Simulation summary

Bi2ScAlO6 (R3m, no. 160), m/n superlattice, m = 1, n = 1 | DFT-PBEsol | volume: 12.6 Å³ per atom
SnGe3Se4 (Pm) | PET-OMat-S (machine-learned potential) | volume: 25.2 Å³ per atom
CdHgZn2Se2Te2 (Pmm2, no. 25), m/n superlattice, m = 2, n = 2 | PET-OMat-S+D3(BJ) (machine-learned potential) | volume: 28.5 Å³ per atom
AgCuNiIn (P4/mmm, no. 123), m/n superlattice, m = 2, n = 2 | DFT-PBE | volume: 15.4 Å³ per atom
C15 CaIr2 (Fd-3m) | PET-OMAD-S (machine-learned potential) | volume: 17.5 Å³ per atom
HfZrBr3Cl3 (P31m), 1 + 1 superlattice | PBE+D3(BJ) (remark: doubtful) | volume: 28.5 Å³ per atom
ZrSnS2TeSe (P3m1, no. 156), m/n superlattice, m = 1, n = 1 | DFT (LDA) | volume: 24.1 Å³ per atom
ScInB2N4 (P3m1, no. 156), m/n superlattice, m = 1, n = 1 | PET-OMAD-S (machine-learned potential) | volume: 10.2 Å³ per atom
ordered TaGe0.25Si1.75 (Imm2, no. 44) | SevenNet-l3i5 (machine-learned potential) | volume: 14.7 Å³ per atom
In3AlP2Sb2 (Pmm2, no. 25) | DFT-PBEsol | volume: 28.3 Å³ per atom
Mo2S2TeSe (R3m), 1 + 1 superlattice | DFT (LDA) | volume: 19.3 Å³ per atom
MgZnSe2 (Pca21), 2 + 2 superlattice | PET-OMat-S (machine-learned potential) | volume: 25.3 Å³ per atom
iridium | DFT-PBEsol | volume: 14.1 Å³ per atom [observed: volume 14.15 Å³/atom (diffraction)]
TiTaNbC3 (P3m1, no. 156) | PET-OMat-S (machine-learned potential) | volume: 11.0 Å³ per atom
LiAlPI (P63mc) | DFT-PBEsol | volume: 25.8 Å³ per atom
rock-salt mercuric oxide | DFT-r2SCAN | volume: 14.5 Å³ per atom [observed: HgO (Imm2): volume 16.13 Å³/atom (diffraction)]
AlGaAsSb (Pm, no. 6), m/n superlattice, m = 2, n = 2 | PET-OMat-S (machine-learned potential) | volume: 26.9 Å³ per atom
Mn2Al2SiGe (P4mm, no. 99), m/n superlattice, m = 1, n = 1 | SevenNet-0 (machine-learned potential) | volume: 14.4 Å³ per atom
GdPtBi (F-43m) | DFT-PBE | volume: 26.1 Å³ per atom
NiCoSi (Pnma, no. 62) | DFT-PBEsol | volume: 10.4 Å³ per atom
KTlTeCl6 (F-43m), 1 + 1 superlattice | DFT-r2SCAN | volume: 28.9 Å³ per atom
NaLiTi4O6 (P-3m1, no. 164), m/n superlattice, m = 1, n = 1 | SevenNet-l3i5 (machine-learned potential) | volume: 9.9 Å³ per atom
alpha-germanium telluride (R3m, no. 160) | DFT-PBEsol | volume: 26.2 Å³ per atom [observed: GeTe (Fm-3m): volume 27.27 Å³/atom (diffraction)]
LiScSeS (P3m1, no. 156), m/n superlattice, m = 2, n = 2 | PET-MAD-S 1.6 (machine-learned potential) | volume: 22.5 Å³ per atom
Ni7Si4 (P-6m2, no. 187) | DFT-PBE | volume: 11.6 Å³ per atom
Fe2CoPt3Ni2 (Pmm2) | DFT-PBE | volume: 13.1 Å³ per atom
PtAu (P-6m2, no. 187) | DFT-PBEsol | volume: 16.0 Å³ per atom
TaVCN (Pmm2, no. 25), m/n superlattice, m = 2, n = 2 | DFT-PBEsol | volume: 9.9 Å³ per atom
WMoSeSTe2 (P3m1, no. 156), m/n superlattice, m = 1, n = 1 | PET-MAD-S 1.6+D3(BJ) (machine-learned potential) | volume: 22.0 Å³ per atom
SiGeN2O (Cm, no. 8), m/n superlattice, m = 1, n = 1 | DFT-PBE | volume: 13.2 Å³ per atom
RhNiCu (Imm2, no. 44) | PET-OMat-S (machine-learned potential) | volume: 12.4 Å³ per atom
ZrSnSe4 (C2/m, no. 12) | PBE+D3(BJ) | volume: 25.2 Å³ per atom